{"formula": "Na3Cr2PaSe6", "sg": "C2/m", "xc": "r2SCAN meta-GGA", "states at Fermi level with spin-orbit coupling [per eV per atom]": 0.29}
{"formula": "InPS4", "sg": "I-4", "xc": "r2SCAN shifted to the HSE06 gap", "onset of direct absorption at 1 per μm [eV]": 3.64, "calculated onset above band gap [eV]": 0.15, "onset of direct absorption at 10 per μm [eV]": 4.05, "direct absorption at 589 nm [per μm]": 0.00, "efficiency of an ideal solar cell 0.5 μm thick by direct absorption [%]": 0.7}
{"formula": "SrBiMn2O6", "sg": "I4mm", "xc": "r2SCAN+U", "plasma frequency [eV]": 3.36, "rms Fermi velocity [×10⁵ m/s]": 7.23, "resistivity times mean free path [×10⁻¹⁶ Ω m²]": 31.7, "lowest plasma frequency [eV]": 3.27, "highest plasma frequency [eV]": 3.53, "resistivity times mean free path along best axis [×10⁻¹⁶ Ω m²]": 30.6}
{"formula": "C6H14Cl6N2Pt", "sg": "R-3m", "xc": "r2SCAN + SOC", "valence spin splitting [meV]": 0.00, "valence spin splitting coefficient α [eV Å]": 0.00, "conduction spin splitting [meV]": 0.00, "conduction spin splitting coefficient α [eV Å]": 0.00}
{"formula": "Na2Tl2MnO6", "sg": "C2/m", "xc": "r2SCAN meta-GGA", "distance to the next valence band of its spin [eV]": 0.01}
{"formula": "FeAuBr3Cl", "sg": "P1", "xc": "r2SCAN+U+rVV10", "net magnetic moment [μB per atom]": 0.00}
{"formula": "ScTa5C5", "sg": "C2/m", "xc": "r2SCAN meta-GGA", "formation energy [eV per atom]": -0.75}
{"formula": "TaVWMo", "sg": "F-43m", "xc": "r2SCAN meta-GGA", "mean Bader basin volume (Ta) [Å³]": 15.7, "mean Bader basin volume (V) [Å³]": 11.0, "mean Bader basin volume (W) [Å³]": 19.0, "mean Bader basin volume (Mo) [Å³]": 16.7}
{"formula": "CrVO2Cl2", "sg": "Pmm2", "xc": "r2SCAN+U+rVV10", "quadrupole coupling size (V) [MHz]": 8.24, "highest NQR line (V) [MHz]": 1.75}
{"formula": "LaBi2O4Br", "sg": "P4/mmm", "xc": "HSE06 hybrid DFT", "calculated band gap [eV]": 2.08}
{"formula": "CaFe2Ge3", "sg": "Cmcm", "xc": "r2SCAN meta-GGA", "nearest neighbours (Fe–Ge) [Å]": 2.39, "nearest neighbours (Ca–Ge) [Å]": 3.04}
{"formula": "K2PtAs2Se6", "sg": "P-3", "xc": "r2SCAN+rVV10", "mean electron effective mass [electron masses]": 1.10}
{"formula": "C20H14F2N2", "sg": "P2_1/c", "xc": "r2SCAN+rVV10", "volume [Å³ per atom]": 9.7}
{"formula": "Ni6SiTe2", "sg": "I4mm", "xc": "r2SCAN meta-GGA", "net spin moment (with spin-orbit coupling) [μB per formula unit]": 0.48}
{"formula": "LiLaPdSn", "sg": "F-43m", "xc": "r2SCAN meta-GGA", "electrons per atom (filled shells, La 5d)": 2.5, "band centre from the valence band top (filled shells, La 5d) [eV]": -2.00, "electrons per atom (filled shells, La 4f)": 0.2, "band centre from the valence band top (filled shells, La 4f) [eV]": -2.08, "electrons per atom (filled shells, Pd 4d)": 9.2, "band centre from the valence band top (filled shells, Pd 4d) [eV]": -3.03}
{"formula": "Ba3Ga2Al4", "sg": "P-6m2", "xc": "r2SCAN meta-GGA", "nearest neighbours (Al–Al) [Å]": 2.62, "nearest neighbours (Ga–Al) [Å]": 2.62, "nearest neighbours (Ga–Ga) [Å]": 2.62, "nearest neighbours (Ba–Ga) [Å]": 3.62, "nearest neighbours (Ba–Al) [Å]": 3.65}
{"formula": "Y3Co2Sn7", "sg": "Cmmm", "xc": "r2SCAN meta-GGA", "interband ε2 (3 eV)": 16, "interband ε2 (5 eV)": 9.3}
{"formula": "BaLaPd2As2", "sg": "P-3m1", "xc": "r2SCAN meta-GGA", "shear modulus [GPa]": 34.5, "Young's modulus [GPa]": 90.4, "Poisson ratio": 0.31, "density [g/cm³]": 7.27, "hydrostatic bulk modulus [GPa]": 76.9, "universal anisotropy index": 0.27}
{"formula": "Ba2Nb2O7", "sg": "Cmc2_1", "xc": "GW (G₀W₀@r2SCAN)", "calculated band gap [eV]": 4.59}
{"formula": "Pd3Zn2Al", "sg": "Cmmm", "xc": "r2SCAN meta-GGA", "field gradient Vzz (Al) [×10²¹ V/m²]": -0.03}
{"formula": "SbO(PO4)", "sg": "P212121", "xc": "r2SCAN meta-GGA", "electron density of states mass [m_e]": 0.50, "effective density of conduction states at 300 K [per cm³]": 8.9e+18, "distance to the next conduction band [eV]": 1.46, "hole mass [m_e]": 6.9, "hole density of states mass [m_e]": 12, "effective density of valence states at 300 K [per cm³]": 9.9e+20}
{"formula": "C15H13ClN4O2", "sg": "P-1", "xc": "r2SCAN+rVV10", "nearest neighbours (C–Cl) [Å]": 1.73}
{"formula": "Ca2Fe2O5", "sg": "Ima2", "xc": "r2SCAN+U", "formation energy [eV per atom]": -2.45, "observed": "Ca2Fe2O5 (Pnma): formation enthalpy -2140 kJ/mol (298 K, thermochemical tables)"}
{"formula": "monoclinic Ba2BiSbO6", "xc": "r2SCAN shifted to the HSE06 gap", "refractive index at long wavelengths": 2.15, "electronic permittivity": 4.64, "refractive index at 589 nm": 2.23, "birefringence at long wavelengths": 0.024, "birefringence at 589 nm": 0.027, "Abbe number": 19}
{"formula": "Zr2ON2", "sg": "P1", "xc": "r2SCAN shifted to the HSE06 gap", "refractive index at long wavelengths": 2.56, "electronic permittivity": 6.54, "refractive index at 589 nm": 2.68, "birefringence at long wavelengths": 0.020, "birefringence at 589 nm": 0.024, "Abbe number": 16}
{"formula": "Mg2IrIn", "sg": "P6_3/mmc", "xc": "r2SCAN meta-GGA", "permittivity at 633 nm (ε1)": -1.7, "permittivity at 633 nm (ε2)": 15}
{"formula": "BaSnS3", "sg": "Pnma", "xc": "r2SCAN+rVV10", "hole mass (along a) [m_e]": 0.67, "hole mass (along b) [m_e]": 0.99, "hole mass (along c) [m_e]": 12}
{"formula": "La3Co3Ag", "sg": "P6_3/m", "xc": "r2SCAN meta-GGA", "states at the Fermi level [per eV per atom]": 0.85}
{"formula": "Ca3Al2Ge2", "sg": "C2/m", "xc": "r2SCAN meta-GGA", "states at the Fermi level [per eV per atom]": 0.31}
{"formula": "nickel chromate (NiCrO4)", "sg": "Cmcm", "xc": "r2SCAN+U", "elastic constant (C11) [GPa]": 237, "elastic constant (C12) [GPa]": 61.8, "elastic constant (C13) [GPa]": 69.7, "elastic constant (C22) [GPa]": 133, "elastic constant (C23) [GPa]": 35.1, "elastic constant (C33) [GPa]": 118}
{"formula": "YAuO2", "sg": "R-3m", "xc": "r2SCAN meta-GGA", "calculated least direct gap with spin-orbit coupling [eV]": 2.72}
{"formula": "YHfSbO6", "sg": "P-31c", "case": "Sb-121 Moessbauer spectrometry", "xc": "r2SCAN meta-GGA", "isomer shift against InSb (Sb) [mm/s]": 8.34, "quadrupole coupling (Sb) [mm/s]": -1.19, "field gradient Vzz (Sb) [×10²¹ V/m²]": 2.71, "field gradient's asymmetry (Sb)": 0.00}